Computed values

Calculations on Au(111) (14.1 Å film) with GGA-PBE yield a computed band gap of 0.0 eV. In experiments on bulk Au (Fm-3m), the band gap is 0 eV (a metal, no gap).

With PBE0@PBE, we obtain for SrLiSb(010) (space group Pnma) (7.1 Å film) a computed band gap of 2.4 eV.

With r2SCAN+D3(BJ), we obtain for a nanosheet of 4H-CdI2 (1 layer) a computed band gap of 2.9 eV. When bulk CdI2 (P63mc) is measured, the band gap is 3.47 eV (an indirect gap, at an unstated temperature, from the absorption edge).

Calculations on a nanosheet of NbGaS2Se2 (space group Pm) (1 layer) with HSE yield a computed band gap of 0.0 eV.

Calculations on the (10-10) surface of hexagonal InGaO3 (space group P63/mmc) (5.7 Å film) with DFT-LDA yield a computed band gap of 1.5 eV. Measurements on bulk InGaO3 (β-Ga2O3 type, C2/m) find a band gap of 3.3 eV (approximate).

Calculations on HfSiC2(11-20) (space group P3m1) (6.7 Å film) with GGA-PBEsol yield a computed band gap of 1.2 eV.

Calculations on AlScGa4In2O12 (space group P1) with GGA-PBEsol yield a computed band gap of 1.7 eV.

With HSE06@PBE, we obtain for zinc-blende ZnS(110) (7.7 Å film) a computed band gap of 3.6 eV. In the lab, bulk ZnS (zinc blende, F-43m) shows a band gap of 3.7 eV.

Calculations on defect stannite In2ZnSe4(101) (15.3 Å film) with GGA-PBEsol yield a computed band gap of 0.9 eV. As measured, In2ZnSe4 (I-42m) has a band gap of 1.82 eV (film, 293 K, optical absorption).

With HSE06@PBE, we obtain for Ga3InPAs3 (space group Pm) a computed band gap of 1.1 eV.

Calculations on ferroelectric NbLiO3(11-20) (7.7 Å film) with GGA-PBEsol yield a computed band gap of 2.9 eV. As measured, bulk NbLiO3 (trigonal, R3c) has a band gap of 4.2 eV (single crystal).

With vdW-DF-C09, we obtain for Ga2La(001) (space group Imma) (4.2 Å film) a computed band gap of 0.0 eV. In experiments on bulk Ga2La (P6/mmm), the band gap is 0 eV (a metal, no gap).